First-principles data

With r²SCAN, we obtain for VMn2Ru4Sn in P4/mmm a volume of 14.2 A^3/atom. With a test of r2SCAN+U's magnetic order (no splitting calculated), we obtain for Mo2O7Sm2 in I41/a a mean AM spin splitting at the HSE06 level of 0.000 eV. With HSEsol, we obtain for Ag2Cs2Se4Zr in C222 a formation energy from the elements of -1.15 eV atom⁻¹. With r2SCAN+rVV10, we obtain for KBiNi2O4 in P4/mmm a formation energy from the elements of -1.16 eV atom⁻¹. With HSE06, we obtain for BrRb3S in R3c a calculated E_gap of 2.35 eV. Calculations on CaSO4·2H2O in C2/c with an optimally tuned hybrid yield a calculated E_gap of 10.12 eV. Calculations on CuF5Na2 in P4/m with r²SCAN yield a volume of 14.5 A^3/atom. With r2SCAN+rVV10, we obtain for PtRb6S2 in Immm a net spin moment of 0.00 μ_B/atom. Calculations on As6Pd7Sc4 in Im-3m with the learned potential PET-MAD, at its own relaxed structure and not DFT's yield an equilibrium volume predicted by a machine-learned interatomic potential of 16.76 A^3/atom, a formation energy (MLIP relaxation, no DFT) of -0.881 eV atom⁻¹ and a distance to the convex hull for the structure optimised solely with a machine-learnt potential of 86 meV atom⁻¹. With r²SCAN, we obtain for Ca5N10Ti2 in I4/mmm a formation energy from the elements of -1.06 eV atom⁻¹. Calculations on zirconium diiodide in R3m with derived from diffusion Monte Carlo on cohesion (with LDA's fixed nodes, against r2SCAN+rVV10) yield a reduction in cohesive energy by diffusion Monte Carlo of 0.01 eV atom⁻¹. With derived from G₀W₀@HSE06, we obtain for pyrochlore silver antimonate an E_g(G0W0) − E_g(HSE06) of 0.89 eV. With r2SCAN+rVV10, we obtain for LuNaO2 in Fd-3m a net spin moment of 0.00 μ_B/atom. Calculations on NiNbO4 in C2/m (element: Li) with r2SCAN+U yield a calculated E_g after Li filling of 0.00 eV. With r2SCAN+rVV10, we obtain for CuF4Na in P21 a net spin moment of 0.00 μ_B/atom. With r²SCAN, we obtain for Mg3BN3 in P4/mmm a calculated density of 2.80 g/cm³, a decomposition energy ΔE_d (compound minus competing phases) of 65 meV atom⁻¹ and a cohesive energy per atom of 4.66 eV atom⁻¹. In experiments on Mg3BN3 (hexagonal, Mg3BN3(I), low-pressure phase, P63/mmc), the density is 2.39 g/cm³. With r2SCAN+rVV10, we obtain for Ga2Mn in Cmmm a formation energy from the elements of -0.13 eV atom⁻¹. With PBE, we obtain for CuHfSn in P63mc a calculated density of 10.66 g/cm³, a decomposition energy ΔE_d (compound minus competing phases) of -16 meV atom⁻¹, a cohesive energy per atom of 4.63 eV atom⁻¹ and a density of states at the Fermi level of 0.36 per eV per atom. Calculations on Rb3(OH)3·2H2O in Pm with PBEsol yield a calculated density of 2.80 g/cm³. With r²SCAN, we obtain for CdCsNaO2 in C2/c a formation energy from the elements of -1.32 eV atom⁻¹. With PBE, we obtain for Cs4HgBiP in R3m a formation energy from the elements of -0.39 eV atom⁻¹. With HSE06+D3, we obtain for yttrium oxyfluoride in R-3m (no spin) a volume of 13.2 A^3/atom. With r²SCAN, we obtain for NiAs-type zirconium monotelluride in P63/mmc a volume of 24.1 A^3/atom. When it is measured, the volume is 22.49 Å³/atom (diffraction). Calculations on B5H9 in I4mm with r2SCAN+D4 yield a lattice energy U_L of 40.1 kJ mol⁻¹. Calculations on B2IrPt2 in P63/mmc with LDA yield a formation energy from the elements of -0.20 eV atom⁻¹. With HSE06, we obtain for Li2LuTe4Y in P-3m1 a calculated E_gap of 1.52 eV. Calculations on La2S2Se in Pnma with HSE06 yield a formation energy from the elements of -2.37 eV atom⁻¹. Calculations on lucabindiite (As4ClKO6) with r2SCAN+rVV10 yield a calculated density of 3.76 g/cm³, a decomposition energy ΔE_d (compound minus competing phases) of -12 meV atom⁻¹ and a cohesive energy per atom of 4.11 eV atom⁻¹. With HSE06, we obtain for Nb4O13Tl4 in R3m a calculated E_gap of 0.00 eV. With r²SCAN, we obtain for Mg3Ru8Sn5 in Pm-3m a net spin moment of 0.00 μ_B/atom. Calculations on HgRb2S4Si in I-42m with r²SCAN yield a calculated density of 4.10 g/cm³ and a decomposition energy ΔE_d (compound minus competing phases) of 49 meV atom⁻¹. Calculations on GaIrMnRu in F-43m with r²SCAN yield a net spin moment of 0.00 μ_B/atom.